compound, symmetry, case, functional, result, experimental value
beta-Y2Si2O7, -, uniaxial strain ∥ [001]: -0.5%, DFT (PBE), lattice parameter along the a axis 6.926 Å; cell length b 9.083 Å; c-axis lattice parameter 4.757 Å; crystal density 3.925 g/cm^3; mean distance to the closest neighbouring atom 1.755 Å; shortest Si nearest-neighbour distance 1.638 Å, "Y2Si2O7 (C2/m): a = 6.873, b = 8.97, c = 4.718 Å (298 K, on the paper's own axes); unstrained Y2Si2O7 (β, C2/m): density = 4.02 g/cm³ (theoretical (X-ray) density)"
Mo6PbSn, Pm-3, in the Nb6PbSn lattice, WC, density of states within about 0.2 eV of the Fermi energy 0.704 states/eV per atom, -
TiGeSi2O8, Immm, -, DFT-LDA, directionally averaged hole effective mass (harmonic mean) 1.466 m₀, -
Ta3Al5, Pmmm, under biaxial strain of +1.2% in the (010) plane, DFT (PBE), volume per atom 16.6 Å3/atom, -